First-principles data

formula & symmetry & system & functional & atomic volume [Å^3/atom] & experiment \\
\hline
VK$_2$PO$_6$ & Fm$\bar{3}$m, no. 225 & at 9 GPa & DFT-PBE & 10 & VK2PO6 (P21/c) at ambient pressure: volume 16.20 Å³/atom (296 K, diffraction) \\